DFT results

MnK4SbCl3 [P4/nmm, #129] / DFT (PBE) / largest atomic moment 3.86 μB / magnetisation 0.00 T / lead of parallel spins over the best other order -360 meV per magnetic atom
Pb5KF11 [Amm2, #38] / r2SCAN meta-GGA / energy of formation -2.6 eV/atom
TcNbB [Pmma, #51] / r2SCAN meta-GGA / net moment 0.0 μB/atom
CrCuO4 [Cmcm, #63] / r²SCANh / calculated least direct gap 2.46 eV / density 4.27 g/cm³
NpRb2O4 [I4/mmm, #139] / r2SCAN meta-GGA / net moment 0.0 μB/atom
TiO2 [C2/m, #12] / r²SCANh / volume 14 Å³/atom; vs experimental value: TiO2 (P42/mnm): volume 10.40 Å³/atom (diffraction)
MnLiCl3 [P6322, #182] / r²SCAN+U / calculated band gap 4.5 eV
Eu2SiS4 [P21/m, #11] / r2SCAN meta-GGA / calculated least direct gap 0.31 eV